DFT results

Compound & Space group & System & observed & Method & Result \\
\hline
rhombohedral In$_{3}$Ga$_{3}$Sn intermetallic & No. 148 & - & - & r²SCAN & color coordinate L* 95; CIE a* 0.00; color parameter b* 0.00; CIE 1976 a,b chroma 0.00 \\
gamma-GaSe & R3m & - & band gap 2.0 eV & HSE & theoretical bandgap 1.85 eV \\
orthorhombic Na$_{2}$GaF$_{5}$ (sodium gallium fluoride) & No. 63 & - & - & r²SCAN & electron effective mass m* 0.61 mₑ \\
orthorhombic ZrTiN (zirconium titanium nitride) & No. 59 & - & - & r²SCAN & average net Bader charge per Zr atom 0.68 e; average net Bader charge per Ti atom 1.29 e; average net Bader charge per N atom -1.97 e \\
triclinic TlPTeO$_{5}$ & No. 2 & - & - & r2SCAN shifted to the HSE06 gap & photon energy hν at the 1 per micron onset of direct absorption 4.85 eV; theoretical onset energy in excess of the band gap E$_{g}$ 0.20 eV; photon energy hν at the 10 per micron onset of direct absorption 5.19 eV; direct optical absorption coefficient α at λ = 589 nm 0.00 per μm; ideal PCE at 0.5 μm absorber thickness (direct transitions only) 0.0 % \\
CaSn & I4/mmm & - & - & r²SCAN & density of states at the Fermi level 0.34 per eV per atom \\
orthorhombic TbIrGe$_{2}$ (terbium iridium germanide) & No. 71 & - & - & r²SCAN & modulus of rigidity (G) 61.9 GPa; E 161 GPa; Poisson's ratio σ 0.30; mass per unit volume 10.9 g/cm^3; incompressibility K 135 GPa; elastic anisotropy (universal index) 0.48 \\
monoclinic Cs$_{8}$Fe$_{2}$O$_{7}$ (cesium iron oxide) & No. 14 & - & - & r2SCAN+U & Fe-site V$_{zz}$ 4.00 ×10²¹ V/m²; asymmetry parameter η of the Fe EFG tensor 0.51 \\
NiRu3P8 & P2/m & 99Ru Mössbauer spectrum & - & r²SCAN & site-averaged isomer shift δ$_{IS}$ (rel. to Ru metal) -0.24 mm/s \\
hexagonal Sc$_{2}$Fe$_{3}$Co intermetallic & No. 194 & - & - & r²SCAN & n(Sc 3d) per atom summed over filled states 2.0; normalized first moment of the occupied Sc 3d projected density of states about E$_{F}$ -1.72 eV; n(Fe 3d) per atom summed over filled states 6.8; normalized first moment of the occupied Fe 3d projected density of states about E$_{F}$ -2.45 eV; n(Co 3d) per atom summed over filled states 7.8; normalized first moment of the occupied Co 3d projected density of states about E$_{F}$ -2.42 eV \\
orthorhombic Zr$_{3}$PtS (zirconium platinum sulfide) & No. 63 & - & - & r²SCAN & hyperbolic window width 0.00 eV; average interband contribution to Im(ε) in the 800–2500 nm range 37 \\
MgSc2F8 & C2/m & - & - & r2SCAN shifted to the HSE06 gap & index of refraction at 589 nm almost perpendicular to the ab-plane 1.48; refractive index n$_{b}$ at 589 nm 1.50; n (λ = 589 nm, E at 9° to a) 1.55 \\
tetragonal C$_{8}$H$_{12}$O$_{8}$Si & No. 114 & - & - & r2SCAN + SOC & magnitude of the valence-band spin splitting 0.00 meV; energy separation of the spin-split conduction bands 0.00 meV \\
tetragonal La$_{5}$SbTe$_{4}$ & No. 139 & - & - & r2SCAN+rVV10 & imaginary part of the interband dielectric function at 0.5 eV 8.8; imaginary part of the interband dielectric function at 0.75 eV 2.6; imaginary part of the interband dielectric function at 1 eV 1.8; imaginary part of the interband dielectric function at 1.25 eV 2.1; imaginary part of the interband dielectric function at 1.5 eV 2.9; imaginary part of the interband dielectric function at 2 eV 4.4 \\
BaCaIr2N2 & P-4m2 & - & - & r²SCAN & shortest Ir–N bond length 1.88 Å; shortest Ca–N bond length 2.54 Å; shortest Ba–N bond length 2.92 Å \\
cubic Li$_{2}$CdGe (lithium cadmium germanide) & No. 225 & - & - & r²SCAN & small-sphere absorption in water over the 400–700 nm range 7.5 μm²/μm³; small-sphere absorption in water over the 700–1350 nm range 7.0 μm²/μm³ \\